Sn4TeS3 in Pm by r2SCAN+rVV10 → V/N 27 Å3/atom
K2PtAs2 in Cmcm, temperature: 300 by Boltzmann equation in r2SCAN → ⟨Γ/ω⟩ (phonon BTE, r2SCAN, 300 K) 11.03 %
murashkoite (FeP), (0 1 1) slab by r2SCAN → work function φ 5.2 eV
CaTeO₄ in Pbcn, no. 60 by HSE06 → calculated bandgap energy 4.3 eV
Zn2Sn2As3P in C2, (101) surface by r2SCAN+rVV10 → surface energy 0.9 J/m^2
Ag₃AsO₄ in P-3m1, no. 164 by HSE06 → calculated direct band gap 1.75 eV, calculated band gap with SOC 1.25 eV [measured: Ag3AsO4 (P-43n): band gap 1.55 eV (powder, diffuse reflectance), band gap 1.6 eV (powder)]
Li2NiO2 in P-3m1 by r2SCAN+U → ρ_calc 4.18 g/cm³, formation energy ΔEcp relative to the most competing phases 0 meV/atom
CdZn₄Se₅ in I-4m2, no. 119, (0 0 1) slab by r2SCAN+rVV10 → surface energy 0.7 J/m^2
SmRhSn in P-62m, (10-10) surface by r2SCAN → surface energy 1.3 J/m^2
Y₃Ni₃Ga₈ in Cm, no. 8 by PBEsol → K0 98 GPa
Ti₄Sn in P2₁/m, no. 11, (1 0 -3) slab by r2SCAN → work function φ 4.0 eV
PtThS2 in P3m1 by HSE06 → calculated bandgap energy 0.5 eV
W3NiB3 in Cmcm by r2SCAN → ρ_calc 14.85 g/cm³, formation energy ΔEcp relative to the most competing phases -8 meV/atom, E_coh 7.17 eV atom⁻¹, density of states at the Fermi level 0.28 per eV per atom
half-Heusler MnPtSn by r2SCAN → ρ_calc 10.25 g/cm³, formation energy ΔEcp relative to the most competing phases -17 meV/atom, E_coh 4.61 eV atom⁻¹
dolomite-type BaTi(BO₃)₂ by derived from the RPA on formation and cohesion (on r2SCAN's orbitals) → E_form(RPA) normalised by the number of O atoms -5.03 eV
Ti₂SiN in P6₃/mmc, no. 194 by the RPA on formation and cohesion (on r2SCAN's orbitals) → RPA cohesive energy 5.80 eV atom⁻¹
YNi₆Zn₆ in Immm, no. 71, (0 1 1) slab, non-spin-polarized by r2SCAN → work function φ 4.4 eV
Sc₂SeS in R3m, no. 160 by r2SCAN → K0 97 GPa
Tc₃Ir in P6₃/mmc, no. 194 by r2SCAN → ρ_calc 14.27 g/cm³, formation energy ΔEcp relative to the most competing phases -73 meV/atom, E_coh 6.71 eV atom⁻¹, density of states at the Fermi level 0.95 per eV per atom
LiSCN in Pnma, no. 62 by r2SCAN → K0 23 GPa
RbCuO₂ in Cmcm, no. 63 by r2SCAN+U → net magnetization 0.0 μB/atom
Bi₂O₂Te in I4/mmm, no. 139 by r2SCAN → net magnetization 0.0 μB/atom
Cu₂MgIn₂S₅ in C222₁, no. 20 by r2SCAN → calculated bandgap energy 0.8 eV
perovskite FeTiO₃ by r2SCAN+U → K0 216 GPa [measured: FeTiO3 (ilmenite, R-3): bulk modulus 177 GPa (single crystal, isothermal, K' assumed 4, diamond anvil cell XRD)]
AgPbF₆ in P-1, no. 2 by r2SCANh → calculated direct band gap 2.28 eV, ρ_calc 5.83 g/cm³, formation energy ΔEcp relative to the most competing phases -8 meV/atom
Ca₇CuPt₂O₁₂ in C2, no. 5 by r2SCAN+rVV10 (remark: the magnetic order is undecided) → net magnetization 0.0 μB/atom
GaSbO4·H2O in P-1 by r2SCAN → net magnetization 0.0 μB/atom
Cs₂Na(CO₃)F in C2, no. 5 by diffusion Monte Carlo on cohesion (with LDA's fixed nodes) → DMC cohesive energy 4.48 eV atom⁻¹
Li₃AgSe₂ in Ibam, no. 72 by r2SCAN → modulus of rigidity 18 GPa, Young's modulus 46 GPa
manganosite (MnO), start: r²SCAN by spin-polarised G0W0@r2SCAN (with PBEsol+U's spin-orbit coupling added) → spin–orbit-corrected G₀W₀(r²SCAN) bandgap 2.84 eV, splitting between majority- and minority-spin CBMs in r²SCAN-based G0W0 with spin-orbit interaction 0.00 eV, spin-orbit-corrected offset of the lowest empty d level above EC in single-shot GW starting from r2SCAN 1.77 eV
FeSbTe in P2₁/c, no. 14, non-spin-polarized by r2SCAN → ρ_calc 8.24 g/cm³, E_coh 3.14 eV atom⁻¹ [measured: FeSbTe (arsenopyrite type, P21/c): density 7.97 g/cm³ (298 K, X-ray density)]
FeBeB in Cmcm, (111) surface by r2SCAN → surface energy 2.1 J/m^2